First-principles data

crystal  space group  system  expt.  method  volume [Å³ per atom]
SnIn2Se4  R-3m  R-3m order with 40% unlike pairs  -  r2SCAN+rVV10  26.0
Pb$_2$Sn$_2$HgS$_5$  Cm, No. 8  Cm configuration, 14% heteroatomic pairs  -  PBEsol  24.5
Ba$_3$SrGe$_2$O$_6$  P$\bar{3}$m1, No. 164  (10$\bar{1}$0) in-plane biaxial strain of +2%  -  PBEsol  18.6
Ba$_4$AsS$_3$  Pm$\bar{3}$m, No. 221  -  -  rMS-RPBEl  35.0
CoCr$_2$SnO$_6$  R3, No. 146  -  -  PBEsol  10.3
BN  F-43m  -2% biaxial strain in the (111) plane  unstrained BN (F-43m): volume = 5.91 Å³/atom (diffraction)  PBEsol  5.7
Ti$_2$ZnN MAX phase  -  -  -  HSE06  13.0
SrBr$_2$  R$\bar{3}$m, No. 166  -  SrBr2 (P4/n): volume = 32.22 Å³/atom (diffraction)  BEEF-vdW  40.5